According to PBEsol, Li4VH4 (I4/m, #87) (remark: not the ground state) has a N(E) within ~0.2 eV of EF of 0.057 states/eV per atom, a degree of spin polarisation around EF of -99.37 % and a largest atomic spin magnetic moment of 2.334 μB.
At the PBEsol+SOC level, diamond-cubic germanium shows a N(E) within ~0.2 eV of EF of 0.021 states/eV per atom.
According to vdW-DF-cx, LaCrGe3 (P6_3/mmc, #194) (+1.5% [11-20] uniaxial strain) has a N(E) within ~0.2 eV of EF of 0.392 states/eV per atom, a degree of spin polarisation around EF of -34.29 % and a largest atomic spin magnetic moment of 1.545 μB. In experiments on unstrained LaCrGe3 (hexagonal BaNiO3-type, P63/mmc), the ordered moment is 1.25 μB (for Cr).
At the PBE level, Ta2TiVC4 (P2/m, #10) shows a N(E) within ~0.2 eV of EF of 0.399 states/eV per atom.
At the PBEsol level, Bi2RuAlO6 (R-3, #148) shows a N(E) within ~0.2 eV of EF of 0.441 states/eV per atom, a degree of spin polarisation around EF of -86.33 % and a largest atomic spin magnetic moment of 0.718 μB.
At the PW91 level, FeNi (R-3m, #166) shows a N(E) within ~0.2 eV of EF of 0.885 states/eV per atom, an average Fermi velocity of 3.547 10⁵ m/s, a degree of spin polarisation around EF of -47.65 % and a largest atomic spin magnetic moment of 2.469 μB. In the lab, Fe0.5Ni0.5 (alloy, Fm-3m) shows an ordered moment of 2.54 μB (single crystal, for Fe, 300 K, disordered, neutron scattering).
At the PBEsol level, Mg2CuZnS4 (P4mm, #99) shows a N(E) within ~0.2 eV of EF of 0.357 states/eV per atom.
According to PBEsol, Ag2CuAl (P3m1, #156) ([11-20] axis strained by +1.6%, remaining dimensions unchanged) has a N(E) within ~0.2 eV of EF of 0.210 states/eV per atom, an E_strain of 2.042 meV per atom and an applied uniaxial stress (σ > 0 for tension) of 2.637 GPa.
At the r2SCAN level, WMo (Cmmm, #65) shows a N(E) within ~0.2 eV of EF of 0.477 states/eV per atom and an average Fermi velocity of 8.549 10⁵ m/s.
At the r2SCAN+rVV10 level, HfSi2C3 (P3m1, #156) shows a N(E) within ~0.2 eV of EF of 0.281 states/eV per atom.
At the LDA level, VWSe4 (Cmmm, #65) shows a N(E) within ~0.2 eV of EF of 0.824 states/eV per atom, a degree of spin polarisation around EF of 9.72 % and a largest atomic spin magnetic moment of 0.308 μB.
At the rVV10 level, B2NAs (C2/m) (-2% biaxial strain in the (001) plane) (remark: doubtful) shows a N(E) within ~0.2 eV of EF of 0.120 states/eV per atom.
According to r2SCAN+rVV10, Ni2Cu2N (P4/mmm) (+0.8% uniaxial strain along [110]) (remark: doubtful) has a N(E) within ~0.2 eV of EF of 0.418 states/eV per atom and a degree of spin polarisation around EF of -42.65 %.
According to rVV10, zinc monoxide (P4/nmm, #129) (remark: doubtful) has a N(E) within ~0.2 eV of EF of 0.069 states/eV per atom.
According to PBEsol, TaVH (Cm, #8) (+1% (001) biaxial strain) has a N(E) within ~0.2 eV of EF of 0.607 states/eV per atom, an average Fermi velocity of 4.575 10⁵ m/s, an E_strain of 0.981 meV per atom and a mean in-plane stress σ∥ (positive = tensile) of 1.704 GPa.
According to r2SCAN, HfZr2TiN4 (Pmm2, #25) has a N(E) within ~0.2 eV of EF of 0.362 states/eV per atom.
According to r2SCAN, CSi7 (Amm2) has a N(E) within ~0.2 eV of EF of 0.056 states/eV per atom.
At the PW91 level, Ta3VC4 (C2/m) shows a N(E) within ~0.2 eV of EF of 0.429 states/eV per atom.
At the PBEsol level, Cd2SeTe (R-3m, #166) shows a N(E) within ~0.2 eV of EF of 0.324 states/eV per atom and an average Fermi velocity of 4.806 10⁵ m/s.
According to PBE, body-centered cubic molybdenum has a N(E) within ~0.2 eV of EF of 0.625 states/eV per atom, an average Fermi velocity of 7.845 10⁵ m/s, a Voigt–Reuss–Hill shear modulus of 119.0 GPa, a Hill Young's modulus EH of 310.2 GPa, a c11 of 465.7 GPa and a c12 of 161.3 GPa. Experimentally, it has a shear modulus of 126 GPa (bcc), a Young's modulus of 324 GPa (wire), a C11 of 455 GPa (single crystal) and a C12 of 176 GPa (bcc).
According to revTPSS, CoIrRu2CuAl5 (Pm, #6) has a N(E) within ~0.2 eV of EF of 0.286 states/eV per atom, a degree of spin polarisation around EF of 0.94 % and a largest atomic spin magnetic moment of 0.372 μB.
At the LDA level, GeSiCSn (R3m, #160) shows a N(E) within ~0.2 eV of EF of 0.046 states/eV per atom.
According to PW91, ZnY6Ag (P-6m2, #187) has a N(E) within ~0.2 eV of EF of 1.242 states/eV per atom.
According to PBE, PtSeTe (P3m1) has a N(E) within ~0.2 eV of EF of 0.335 states/eV per atom and an average Fermi velocity of 5.386 10⁵ m/s.